Computed values

Task: estimate the r²SCAN+rVV10 result for MgAl2Te2S2 [R-3m].
Answer: V/N 26 Å³ per atom

Measurements on CaS (Fm-3m) find a volume of 23.03 Å³/atom (diffraction).
Task: estimate the HSE06 hybrid DFT result for B3 CaS.
Answer: V/N 31 Å³ per atom

Task: estimate the r²SCAN+rVV10 result for potassium magnesium arsenide (KMgAs) [P4/nmm].
Answer: V/N 26 Å³ per atom

Q: What does r2SCAN meta-GGA give for strontium bismuth selenide (Sr2Bi2Se5) [P-3m1]?
A: The V/N is 31 Å³ per atom.

In experiments on Te2O5 (P21), the volume is 13.85 Å³/atom (diffraction).
Task: estimate the r²SCAN0 result for Te2O5 [P21].
Answer: V/N 14 Å³ per atom

Q: What does r2SCAN meta-GGA give for lead lanthanum oxide (PbLa2O2) [I4/mmm]?
A: The V/N is 24 Å³ per atom.

In experiments on SrGd2O4 (Pnma), the volume is 15.12 Å³/atom (diffraction).
Task: estimate the r2SCAN meta-GGA result for strontium gadolinium oxide (SrGd2O4) [Pnma].
Answer: V/N 15 Å³ per atom

Q: What does r2SCAN meta-GGA give for the Fe-Tc-Al compound Fe2TcAl [Fm-3m]?
A: The V/N is 13 Å³ per atom.

Task: estimate the r²SCAN+rVV10 result for barium zirconium telluride (BaZrTe3) [Pnma].
Answer: V/N 34 Å³ per atom

Task: estimate the r2SCAN meta-GGA result for Ca3AsP2 [P-62m].
Answer: V/N 25 Å³ per atom

Task: estimate the r2SCAN meta-GGA result for CaAl2Se2S2 [Cccm].
Answer: V/N 24 Å³ per atom

Task: estimate the vdW-DF-cx result for Ge2Se3 [R-3m].
Answer: V/N 22 Å³ per atom

Task: estimate the r2SCAN meta-GGA result for ZrTa2C3 [P-3m1].
Answer: V/N 12 Å³ per atom

Task: estimate the r2SCAN meta-GGA result for the Ti-V compound TiV2 [P6/mmm].
Answer: V/N 15 Å³ per atom

Task: estimate the r2SCAN meta-GGA result for Ca3SbBO3 [P63/mmc].
Answer: V/N 18 Å³ per atom

Task: estimate the r2SCAN meta-GGA result for the Y-V-Fe compound YVFe11 [Imm2].
Answer: V/N 13 Å³ per atom